First-principles data

PET-MAD-S 1.6+D3(BJ) (machine-learned potential) gives Cs2Ag2ZrSe4 (space group C222) (C222 order with 100% unlike pairs) an atomic volume of 31.1 Å³/atom.
r²SCAN+rVV10 predicts that ScV2B6 (space group P6/mmm, hexagonal) has an atomic volume of 8.4 Å³/atom.
PET-OMat-S (machine-learned potential) gives Ta3C (space group Cmcm, orthorhombic) an atomic volume of 14.6 Å³/atom.
CHGNet 0.3.0 (machine-learned potential) gives ordered In0.25Al0.75As (space group I4/mmm, tetragonal) an atomic volume of 20.3 Å³/atom.
MACE-MPA-0 (machine-learned potential) gives TiRuPt2Si5 (space group P3m1, trigonal) (+0.75% uniaxial strain along [0001]) an atomic volume of 16.3 Å³/atom.
SCAN+rVV10 predicts that potassium hexafluoropalladate(IV) (space group Fm-3m, cubic) has an atomic volume of 14.6 Å³/atom. Measurements on K2PdF6 (P-3m1) find a volume of 14.68 Å³/atom (diffraction).
PET-OMat-S (machine-learned potential) predicts that CuHfF6 (space group R-3, rhombohedral) has an atomic volume of 15.1 Å³/atom.
hybrid DFT (HSE06) gives Zr3Ta5N8 (space group Amm2, orthorhombic) an atomic volume of 10.9 Å³/atom.
DFT-PBEsol predicts that Co3Ni5Al4 (space group P3m1) has an atomic volume of 11.2 Å³/atom.
SevenNet-l3i5 (machine-learned potential) predicts that Cu2GaAlO4 (space group P-3m1, trigonal) has an atomic volume of 10.8 Å³/atom.
SevenNet-l3i5 (machine-learned potential) predicts that CuGaSi2O6 (space group R3, rhombohedral) (+1% biaxial strain in the (0001) plane) has an atomic volume of 9.2 Å³/atom.
SevenNet-l3i5 (machine-learned potential) gives TiHf2NbO8 (space group Cm, monoclinic) an atomic volume of 13.5 Å³/atom.
DFT (r2SCAN) predicts that Ga2B3N3P2 (space group I-4m2, tetragonal) (at 9 GPa) (remark: doubtful: the cell's symmetry or starting geometry may have kept it from a lower structure) has an atomic volume of 9.7 Å³/atom.
HSE06+D3(BJ) predicts that C10H8Cl2AgI2N2 (space group P-1) (-2.4% biaxial strain in the (001) plane) has an atomic volume of 13.1 Å³/atom.
hybrid DFT (HSE06) predicts that Ti3Si (space group Fm-3m, cubic) has an atomic volume of 15.4 Å³/atom.
DFT-PBEsol gives BeZn3Cd6S2Te8 (space group P1) an atomic volume of 28.7 Å³/atom.
DFT (r2SCAN) predicts that Bi2InGaC2O2 (space group P3m1, trigonal) has an atomic volume of 16.0 Å³/atom.
PET-OMat-S (machine-learned potential) predicts that FeRh2Al (space group P4/mmm, tetragonal) has an atomic volume of 13.5 Å³/atom.
PET-MAD-S 1.6 (machine-learned potential) predicts that HfIr6Sn (space group Cmmm, orthorhombic) (Cmmm order) has an atomic volume of 15.4 Å³/atom.
PET-OMat-S (machine-learned potential) predicts that AgGaS2 (space group P3m1) (+3% uniaxial strain along [11-20]) has an atomic volume of 19.7 Å³/atom. Experiment gives unstrained AgGaS2 (I-42d) a volume of 21.15 Å³/atom (diffraction).
MACE-MPA-0 (machine-learned potential) predicts that lithia (space group P4_2/mnm, tetragonal) has an atomic volume of 9.8 Å³/atom. Measurements on Li2O (Fm-3m) find a volume of 8.18 Å³/atom (diffraction).
hybrid DFT (HSE06) predicts that chalcopyrite cadmium tin arsenide (+1.5% biaxial strain in the (001) plane) has an atomic volume of 28.6 Å³/atom.
DFT (r2SCAN) predicts that Au2PdAg (space group Fm-3m, cubic) has an atomic volume of 16.9 Å³/atom.
DFT-PBEsol gives Zr2CoNiSb2 (space group P-4m2) an atomic volume of 18.4 Å³/atom.
DFT (r2SCAN) gives ZrPtSi3 (space group P2/m) an atomic volume of 16.7 Å³/atom.
DFT-PBEsol gives Ti2NbGa2 (space group P4/mbm) an atomic volume of 16.0 Å³/atom.
SOGGA gives Ga4NP2As (space group Cm, monoclinic) (+1.5% uniaxial strain along [001]) an atomic volume of 18.1 Å³/atom.
rVV10 predicts that Mo3VS8 (space group Pmm2, orthorhombic) has an atomic volume of 18.3 Å³/atom.
DFT (r2SCAN) gives Ca3SnGe5P6 (space group Cm, monoclinic) an atomic volume of 21.5 Å³/atom.
MACE-MPA-0+D3(BJ) (machine-learned potential) gives La3AsS3 (space group P2_1/m, monoclinic) (+1.6% uniaxial strain along [001]) an atomic volume of 28.2 Å³/atom.
DFT (LDA) predicts that FeIr3 (space group Pm-3m, cubic) (remark: not the ground state; doubtful) has an atomic volume of 12.9 Å³/atom.
DFT-PBEsol predicts that zirconium germanate (space group P-4m2, tetragonal) has an atomic volume of 10.6 Å³/atom. In experiments on ZrGeO4 (I41/a), the volume is 10.41 Å³/atom (diffraction).